Within MACE-MPA-0 (machine-learned potential), B₃P₂As [#8] is found to have a lowest Γ-point phonon frequency excluding acoustic modes (imaginary reported as negative) of 137.3 1/cm.

Within r2SCAN, Al₄N₂AsSb [#111] is found to have an atomic volume of 16.6 A^3/atom.

Within LDA, W₃ReSe₈ [#187] (1.5 GPa) (remark: doubtful: the average over energy may be far from the value at the Fermi level itself, and can even change the other way) is found to have a DOS within ~0.4 eV of EF of 0.241 states/eV per atom.

Within r2SCAN, HgMnSe₂ [#156] is found to have a magnetization M of 1.25 μB per atom.

Within PBE, GaAlN₂ [#156] (-2.4% biaxial strain parallel to (112̄0), zero out-of-plane strain) is found to have an average nearest-neighbour interatomic distance of 1.892 Å, a shortest Ga nearest-neighbour distance of 1.916 Å and a maximum first-shell bond length around gallium of 1.949 Å.

SiGe [#186] (-4.5% biaxial strain parallel to (112̄0), zero out-of-plane strain) was studied in GFN1-xTB (tight binding), where its lowest Γ-point phonon frequency excluding acoustic modes (imaginary reported as negative) equals 37.74 1/cm.

Within PBEsol, Cd₂SeTe [#166] is found to have a DOS within ~0.2 eV of EF of 0.324 states/eV per atom and a mean magnitude of the group velocity on the Fermi surface of 4.806 10⁵ m/s.

Within CHGNet 0.3.0 (machine-learned potential), hcp nickel [#194] (ε_biax = -2.4% in the (112̄0) plane) is found to have a lowest Γ-point phonon frequency excluding acoustic modes (imaginary reported as negative) of 134.6 1/cm.

Within MACE-MPA-0+D3(BJ) (machine-learned potential), Pb2ZrTiO6 [R3m] (+1% biaxial strain in the (0001) plane, other dimensions held) is found to have an elastic strain energy of 2.735 meV per atom and a half-trace of the in-plane stress tensor (compression negative) of 3.125 GPa.

Within PBE, NaCrP2S7 [C2] is found to have an atomic volume of 24.9 A^3/atom.

Within SevenNet-0 (machine-learned potential), InSc₂BN₄ [#8] is found to have a bulk modulus of 72 GPa.

Within HSE06, a sheet of HfSSe (remark: doubtful) is found to have a valence band maximum below the vacuum level of 6.31 eV.

Within PBEsol, CaCl2-type CaBr2 [Pnnm] is found to have a maximum first-shell bond length around calcium of 2.890 Å.

In the lab, Ga2O3 (C2/m) shows a band gap of 4.8 eV. beta-gallia [#12] was studied in r2SCAN, where its calculated electronic band gap equals 2.94 eV.

Within PBEsol, Pd₃PtGe₂Si₂ [#6] (+1% uniaxial strain parallel to [100]) is found to have a DOS within ~0.2 eV of EF of 0.259 states/eV per atom, an elastic strain energy of 0.448 meV per atom and an applied uniaxial stress (σ > 0 for tension) of 0.919 GPa.

Within PBEsol, K₅AgSe₃ [#189] is found to have an atomic volume of 35.5 A^3/atom.

Within PBEsol, Cd₇Al [#123] (remark: without LO-TO splitting) is found to have a highest phonon wavenumber at q = 0 (without LO–TO splitting) of 167 1/cm.

Within PBEsol, ZrNb₄VN₆ [#156] (12 GPa) is found to have a DOS within ~0.4 eV of EF of 0.504 states/eV per atom.

Within r2SCAN, NaLaTi₂O₆ (sodium lanthanum titanate) [#25] (10 GPa) (remark: doubtful) is found to have an electron effective mass m* of 0.61 mₑ.

TaNb3N4 [Cmmm] was studied in PET-OMat-S (machine-learned potential), where its bulk modulus equals 277 GPa.

In experiments on unstrained Ba3BPO3 (P63/mmc), the volume is 22.13 Å³/atom (diffraction). Ba3BPO3 [P63/mmc] (+2% biaxial strain in the (0001) plane) was studied in PET-MAD-S 1.6+D3(BJ) (machine-learned potential), where its atomic volume equals 22.4 A^3/atom.

Within PBE+U, Mn9Co2ZnO16 [C2] is found to have a maximum atom-resolved spin moment of 4.550 μ_B.

Within PET-OMAD-S (machine-learned potential), HgMgS2 [Cm] is found to have a polycrystalline shear modulus in the Voigt-Reuss-Hill approximation of 15.04 GPa and a polycrystalline Young's modulus (Hill) of 41.45 GPa.

Within PBEsol, LuScTe2 [R-3m] is found to have an atomic volume of 25.5 A^3/atom.